Task: estimate the GGA-PBEsol result for LiZn2GaS4 (space group I-42m) (-0.8% biaxial strain in the (100) plane).
Answer: volume 19.2 Å³/atom

Task: estimate the PET-MAD-S 1.6 (machine-learned potential) result for CdSnBi$_{2}$ (space group Fm$\bar{3}$m, no. 225) (pressure: 1.5 GPa).
Answer: volume 27.4 Å³/atom

Q: What does CHGNet 0.3.0+D3(BJ) (machine-learned potential) give for HgZn$_{4}$S$_{2}$Te$_{3}$ (space group Cm, no. 8) ((001) plane strained biaxially by -2.25%)?
A: The volume is 25.5 Å³/atom.

Q: What does HSE06 hybrid DFT give for PdCu4Ag2In2 (space group C2/m) (remark: doubtful: it relaxed to a cell whose proportions differ from the given one's by over 8%)?
A: The volume is 15.7 Å³/atom.

Q: What does GGA-PBEsol give for Sr$_{2}$La$_{2}$CuW$_{2}$O$_{12}$ (space group R$\bar{3}$m, no. 166)?
A: The volume is 12.4 Å³/atom.

Q: What does PET-OMAD-S (machine-learned potential) give for Ga2In4P5As (space group P3m1)?
A: The volume is 24.1 Å³/atom.

Task: estimate the HSE06+D3(BJ) result for TaPtS4 (space group P2/m).
Answer: volume 18.6 Å³/atom

Measurements on LiTaO3 (R3c) at ambient pressure find a volume of 10.56 Å³/atom (diffraction).
Q: What does HSE06 hybrid DFT give for LiTaO$_{3}$ (space group Pnma, no. 62) (pressure: 3 GPa)?
A: The volume is 9.8 Å³/atom.

Task: estimate the PET-OMat-S (machine-learned potential) result for orthorhombic Cs2RbTaS2Se2 (space group Ccc2, orthorhombic).
Answer: volume 39.4 Å³/atom

Q: What does r2SCAN meta-GGA give for HfZr$_{3}$SiO$_{10}$ (space group R3m, no. 160)?
A: The volume is 10.3 Å³/atom.

Task: estimate the r2SCAN meta-GGA result for KSnTa2O6 (space group Fm-3m).
Answer: volume 13.0 Å³/atom

Q: What does PET-OMat-S (machine-learned potential) give for Mn3AgAl4 (space group Pmmm)?
A: The volume is 13.9 Å³/atom.

Q: What does MACE-MPA-0 (machine-learned potential) give for CrRhPtPd (space group P4mm, no. 99) ((100) plane strained biaxially by +1.5%)?
A: The volume is 14.7 Å³/atom.

Q: What does MACE-MPA-0 (machine-learned potential) give for LaIr$_{2}$In$_{9}$ (space group P6/mmm, no. 191)?
A: The volume is 24.1 Å³/atom.

Task: estimate the GGA-PBEsol result for Li$_{2}$Ti$_{3}$TaO$_{8}$ (space group P4$_{3}$32, no. 212).
Answer: volume 10.7 Å³/atom

Q: What does EAM (force field) give for Ag$_{7}$Cu (space group P4/mmm, no. 123)?
A: The volume is 16.4 Å³/atom.

Task: estimate the r2SCAN meta-GGA result for GaAl2As3 (space group P3m1).
Answer: volume 22.8 Å³/atom

Q: What does r2SCAN+rVV10 give for CsGaO2 (space group Fd-3m)?
A: The volume is 18.4 Å³/atom.

Q: What does GFN1-xTB (tight binding) give for Ga$_{6}$AlN$_{2}$As$_{5}$ (space group Cm, no. 8) (-3.6% uniaxial strain parallel to [010])?
A: The volume is 19.6 Å³/atom.

Q: What does r2SCAN meta-GGA give for Ag$_{3}$Ge (space group P6$_{3}$/mmc, no. 194)?
A: The volume is 17.4 Å³/atom.

Task: estimate the r2SCAN meta-GGA result for GaAl$_{3}$P$_{2}$Sb$_{2}$ (space group Amm2, no. 38) (-1% uniaxial strain parallel to [001]).
Answer: volume 24.5 Å³/atom

Task: estimate the CHGNet 0.3.0+D3(BJ) (machine-learned potential) result for thortveitite-type Sc$_{2}$Ge$_{2}$O$_{7}$.
Answer: volume 12.6 Å³/atom

Q: What does HSE06 hybrid DFT give for Zr$_{3}$In$_{2}$Ga (space group P4/mmm, no. 123) (-1.5% uniaxial strain parallel to [100])?
A: The volume is 20.6 Å³/atom.

Task: estimate the GGA-PBEsol result for Zr$_{3}$VSb$_{2}$As$_{2}$ (space group P$\bar{6}$m2, no. 187).
Answer: volume 20.5 Å³/atom